First-principles data

Formula & Space group & Case & Method & Average volume per atom [Å^3/atom] & measured \\
\hline
cubic perovskite BaMoO3 & Pm-3m & at 6 GPa & PET-MAD-S 1.6 (machine-learned potential) & 12.8 & - \\
rhombohedral ordered Mg0.5Zn0.5O & R3m & at 8 GPa & DFT (PBEsol) & 11.2 & - \\
chalcopyrite zinc germanium arsenide & I-42d & - & r2SCAN meta-GGA & 22.6 & volume = 22.40 Å³/atom (diffraction) \\
Hf2TiGeSi4 & Pm & +2.4% uniaxial strain along [010] & DFT (PBE) & 17.0 & - \\
tetragonal PtCuAl4 & P4/mmm & at 2.5 GPa & PW91 & 16.8 & - \\
L12 Pt3Zn & Pm-3m & - & DFT (PBEsol) & 14.6 & volume = 14.75 Å³/atom (diffraction) \\
orthorhombic NiCdO4 & Imma & at 3 GPa & DFT (PBEsol) & 13.4 & - \\
B2 AlRu & Pm-3m & - & DFT (PBEsol) & 13.2 & volume = 13.39 Å³/atom (diffraction) \\
Pt4GeSi & P-6m2 & at 6 GPa & DFT (PBE) & 15.0 & - \\
orthorhombic Ta3WMo2 & Amm2 & ε_[010] = -0.75%, uniaxial & r2SCAN meta-GGA & 16.7 & - \\
monoclinic NbV3O8 & P2/m & - & DFT (PBEsol) & 10.3 & - \\
orthorhombic AuScSn2O6 & Pmm2 & - & DFT (PBEsol) & 13.5 & - \\